GGA-PBEsol run on CdAs(0 1 0) [Pbca, No. 61], 7.8 Å slab finished: E_vac − E_VBM = 4.6 eV
PET-OMat-S (machine-learned potential) run on TiNbO4 [I-4m2], (100) surface, 7.9 Å film finished: γ_surf = 0.6 J m-2
PBE+D3(BJ) run on BiSbSe2Te [R3m] finished: compression modulus = 40 GPa [experiment: BiSbSe2Te (alloy, R-3m): bulk modulus 46.5 GPa (high-pressure X-ray diffraction)]
r²SCAN run on Ge5SiAsP5, neutral As-on-P antisite (site 3 of 5) in a sheet, 36-atom cell (remark: doubtful) finished: E_vac − E_VBM = 5.9 eV